Calculated properties

| formula | space group | functional | est. Ce(III) 5d-to-4f transition energy in emission [eV] |
|---|---|---|---|
| SrAlSiN3 | Cc | an estimate of Ce³⁺'s light (PBEsol ΔSCF and a learned potential's force constants, scaled to measurement) | 2.52 |